First-principles data

- TiZnGa (P6̄m2, no. 187): r²SCAN bulk modulus B 124 GPa
- Mn₂Co₂GeSi (Pmc2₁, no. 26): r²SCAN bulk modulus B 164 GPa
- Sr₂Al₃Ge (Pmm2, no. 25): r²SCAN bulk modulus B 47 GPa
- V₅In (Cmmm, no. 65): r²SCAN bulk modulus B 133 GPa
- VW₅Ir₆ (Immm, no. 71): r²SCAN bulk modulus B 349 GPa
- warwickite-type MgGaO(BO₃): r²SCAN bulk modulus B 164 GPa
- ZrCr₂CP (Cmcm, no. 63): r²SCAN bulk modulus B 189 GPa
- PrCoIn₅ (P4/mmm, no. 123): r²SCAN bulk modulus B 68 GPa
- Sc₂Pd₉Zn (P4/mmm, no. 123): r²SCAN bulk modulus B 162 GPa
- Ba2FeNbO6 (Fm-3m): r2SCAN+U bulk modulus B 165 GPa
- CaY3S4 (I4/mmm): r²SCAN bulk modulus B 90 GPa
- rubidium tetrachlorochromate(II) (I4/mmm, no. 139): r2SCAN+U+rVV10 bulk modulus B 25 GPa
- zirconium silicon sulfide (P4/nmm, no. 129): r²SCAN bulk modulus B 133 GPa; vs lab value: bulk modulus 141 GPa (tetragonal PbFCl-type, high-pressure synchrotron XRD)
- InMoO₄ (P2₁/c, no. 14): r2SCAN+U bulk modulus B 172 GPa
- Ba3IrC4 (C2/m): r²SCAN bulk modulus B 48 GPa
- LaZn₂ (Imma, no. 74): r²SCAN bulk modulus B 51 GPa